Task: estimate the r²SCAN result for the (10-11) surface plane of 6H-SiC in P63mc (remark: may be polar).
Answer: E_surf 3.5 J/m2
In experiments on SiC (phase not stated), the mean surface energy is 2.8 J/m² (ceramic).

Task: estimate the phonons alone in r2SCAN, at 300 K result for orthorhombic Sr3Mg3Hg8 in Immm.
Answer: r2SCAN electron mean free path at 300 K 4.9 nm

Task: estimate the HSE result for monoclinic BaTe3O7 in P21/c.
Answer: calculated energy gap 4.4 eV

Task: estimate the r2SCAN+U result for coulsonite (FeV2O4).
Answer: shear modulus G 57 GPa and Young's modulus (Y) 155 GPa

Task: estimate the r2SCAN+rVV10, for the best-conducting or the mean polarisation result for rhombohedral Li6CuIn12 in R-3.
Answer: lowest plasmon energy (best-conducting or mean polarization) 11.40 eV

Task: estimate the r²SCAN result for atokite (Pd3Sn).
Answer: shear modulus G 62 GPa and Young's modulus (Y) 165 GPa

Q: What does r2SCAN, for the best-conducting or the mean polarisation give for cubic Fe7Co in Im-3m (wavelength: 633, thickness: 10) (remark: above a zero of ε1 at 2.05 eV that is too damped to count)?
A: The lowest plasmon energy (best-conducting or mean polarization) is 7.08 eV.

Task: estimate the r2SCAN+rVV10 result for CaSeO4 in I41/a.
Answer: E_f -1.9 eV atom⁻¹
Measurements on CaSeO4 (phase not stated) find a formation enthalpy of -265.25 kcal/mol, or -1.9171 eV/atom (298 K).

Q: What does r2SCAN+rVV10 give for triclinic PdTeI2 in P-1?
A: The cell volume per atom is 31 Å³/atom.

Task: estimate the r2SCAN, intrinsic part, bands filled at 300 K result for orthorhombic Cs2AuHg in Amm2.
Answer: collinear spin Hall conductivity from r2SCAN with spins parallel to the spin current 144 ħ/e S/cm and spin-Hall conductivity (SHC) at the r²SCAN level -109 ħ/e S/cm

Q: What does r2SCAN+U+rVV10 give for triclinic FeVMoO7 in P-1?
A: The highest magnetic moment on any atom is 3.99 Bohr magnetons, the magnetic polarization J is 0.00 T and the ferromagnetic stabilization energy relative to the lowest competing magnetic order is -6 meV per magnetic atom.
In the lab, it shows an ordered moment of 4 μB (for Fe, at 4 K, by neutron diffraction).

Q: What does r²SCAN give for CaB2C2 in I4/mcm?
A: The lattice thermal conductivity κ_a at 300 K from r2SCAN BTE calculations is 44.67 W/m-K, the lattice thermal conductivity along the b axis at 300 K (BTE, r2SCAN) is 44.67 W/m-K, the phonon thermal conductivity along the c axis at 300 K from r2SCAN Boltzmann transport calculations is 14.39 W/m-K, the cutoff MFP giving half of the total lattice thermal conductivity at 300 K by the BTE with the r2SCAN meta-GGA is 25.8 nm, the average lattice thermal conductivity κ_L at 300 K without isotope scattering (Boltzmann transport equation, r2SCAN) is 38.68 W/m-K and the four-phonon contribution to the total scattering rate of heat-carrying phonons at 300 K (BTE, r2SCAN) is 7.8 %.